First-principles data

WC predicts that CaAgGa3 (I-4m2) has a mean density of states in a window of roughly ±0.2 eV centred on EF of 0.341 states/eV per atom.
r2SCAN+SOC gives Mo4AlPt3 (Amm2) a mean density of states in a window of roughly ±0.2 eV centred on EF of 0.584 states/eV per atom.
optB88-vdW gives Ni3Au2Bi (P-6m2) a mean density of states in a window of roughly ±0.2 eV centred on EF of 0.837 states/eV per atom.
BEEF-vdW predicts that Y4Ga2Al (R-3m) (keeping the Ca4Ga2Al lattice) has a mean density of states in a window of roughly ±0.2 eV centred on EF of 0.984 states/eV per atom.
WC predicts that Y2Cu2GeSn (P3m1) has a mean density of states in a window of roughly ±0.2 eV centred on EF of 0.180 states/eV per atom.
TPSS predicts that CoPt3 (Pm-3m) has a mean density of states in a window of roughly ±0.2 eV centred on EF of 1.052 states/eV per atom, a mean Fermi speed of 3.518 10⁵ m/s, a DOS spin polarization near EF of -20.45 % and a largest local magnetic moment (spin contribution) of 2.048 μB. As measured, it has an ordered moment of 1.64 μB (for Co, polarized neutron diffraction).
r²SCAN gives platinum monoboride (Cmcm) a mean density of states in a window of roughly ±0.2 eV centred on EF of 0.336 states/eV per atom and a mean Fermi speed of 5.905 10⁵ m/s.
OFR2 predicts that Mo2P3 (P-6m2) (+0.75% biaxial strain in the (0001) plane) has a mean density of states in a window of roughly ±0.2 eV centred on EF of 0.213 states/eV per atom, a strain energy of 1.463 meV/atom and an average of the two in-plane principal stresses (tension taken as positive) of 2.004 GPa.
mBEEF predicts that MgZr2Au3 (P4/mmm) (keeping the MgTi2Au3 lattice) has a mean density of states in a window of roughly ±0.2 eV centred on EF of 0.641 states/eV per atom.
r²SCAN predicts that TaTi3Si2Ge2 (Pmmm) has a mean density of states in a window of roughly ±0.2 eV centred on EF of 0.545 states/eV per atom.
LDA predicts that MoVAl6 (P4/mmm) has a mean density of states in a window of roughly ±0.2 eV centred on EF of 0.541 states/eV per atom.
HSE12 gives WMo3C4 (P-6m2) a mean density of states in a window of roughly ±0.2 eV centred on EF of 0.134 states/eV per atom.
vdW-DF3-opt1 gives C40 niobium digermanide (remark: doubtful: the average over energy may be far from the value at the Fermi level itself, and can even change the other way) a mean density of states in a window of roughly ±0.2 eV centred on EF of 0.416 states/eV per atom.
LDA predicts that eta-AuSn4 (Ccce) (ε = +3% along [100], all other strain components zero) has a mean density of states in a window of roughly ±0.2 eV centred on EF of 0.496 states/eV per atom.
r2SCAN+rVV10 gives CuPdNi2Ge2 (P4mm) a mean density of states in a window of roughly ±0.2 eV centred on EF of 0.477 states/eV per atom.
HSE predicts that Ta2PtCu3 (R-3m) (on the lattice of Ta2PtAl3) has a mean density of states in a window of roughly ±0.2 eV centred on EF of 0.645 states/eV per atom.
SCAN gives WRu2Ni (I4/mmm) a mean density of states in a window of roughly ±0.2 eV centred on EF of 1.026 states/eV per atom and a mean Fermi speed of 4.044 10⁵ m/s.
TM gives LaAuAs (P63/mmc) (on the lattice of LaPdAs) a mean density of states in a window of roughly ±0.2 eV centred on EF of 0.846 states/eV per atom.
WC predicts that AgCuIn2 (Amm2) has a mean density of states in a window of roughly ±0.2 eV centred on EF of 0.299 states/eV per atom.
GGA-PBEsol predicts that NiSnTe2 (R-3m) has a mean density of states in a window of roughly ±0.2 eV centred on EF of 0.651 states/eV per atom, a mean Fermi speed of 6.937 10⁵ m/s, a Hill-averaged shear modulus GH of 29.76 GPa, an isotropic Young's modulus in the Voigt–Reuss–Hill (VRH) scheme of 78.51 GPa, an elastic stiffness constant C11 of 114.1 GPa and an elastic stiffness constant C12 of 41.58 GPa.
vdW-DF3-opt2 gives Sn3SiGe4 (Cm) (+3% uniaxial strain along [001], other dimensions held) a mean density of states in a window of roughly ±0.2 eV centred on EF of 0.114 states/eV per atom.
HSE gives Au2AgAl (Immm) a mean density of states in a window of roughly ±0.2 eV centred on EF of 0.229 states/eV per atom and a mean Fermi speed of 12.30 10⁵ m/s.
HISS predicts that tricopper silicide (Pmm2) has a mean density of states in a window of roughly ±0.2 eV centred on EF of 0.201 states/eV per atom and a mean Fermi speed of 11.55 10⁵ m/s.
r²SCAN gives AuPd2Sn (I-4m2) (keeping the AuAg2Sn lattice) a mean density of states in a window of roughly ±0.2 eV centred on EF of 0.499 states/eV per atom, a mean Fermi speed of 7.700 10⁵ m/s, a free-carrier plasma energy averaged over all directions of 6.612 eV, a ħω_p,ab of 6.585 eV, a free-carrier plasma energy in the c direction of 6.665 eV and a ρ0λ averaged over transport directions of 9.212 10⁻¹⁶ Ω m².
r2SCAN+rVV10 gives Zr2VB4 (Immm) (-2.4% equibiaxial strain in (001)) a mean density of states in a window of roughly ±0.2 eV centred on EF of 0.383 states/eV per atom, a strain energy of 15.93 meV/atom and an average of the two in-plane principal stresses (tension taken as positive) of -9.634 GPa.
optB88-vdW predicts that Ga2NP (R3m) (under uniaxial strain of +2% in the [1-100] direction) has a mean density of states in a window of roughly ±0.2 eV centred on EF of 0.074 states/eV per atom.
r2SCAN-L predicts that D019 MoIr3 (+0.75% equibiaxial strain in (0001)) has a mean density of states in a window of roughly ±0.2 eV centred on EF of 0.656 states/eV per atom, a strain energy of 2.880 meV/atom and an average of the two in-plane principal stresses (tension taken as positive) of 4.678 GPa.
WC gives InGa3P2Sb2 (P3m1) a mean density of states in a window of roughly ±0.2 eV centred on EF of 0.045 states/eV per atom.
HSE predicts that ZrCu5Ga (P4/mmm) (remark: doubtful: it relaxed to a cell whose proportions differ from the given one's by over 8%) has a mean density of states in a window of roughly ±0.2 eV centred on EF of 0.255 states/eV per atom.
r2SCAN+D3(BJ)-ATM predicts that TaMo5 (Cmmm) (at 5 GPa) has a mean density of states in a window of roughly ±0.2 eV centred on EF of 0.464 states/eV per atom.
MS2 predicts that Ta3Au (P4/mmm) has a mean density of states in a window of roughly ±0.2 eV centred on EF of 0.883 states/eV per atom and a mean Fermi speed of 3.733 10⁵ m/s.
r²SCAN gives IrRh7 (Fm-3m) a mean density of states in a window of roughly ±0.2 eV centred on EF of 1.258 states/eV per atom.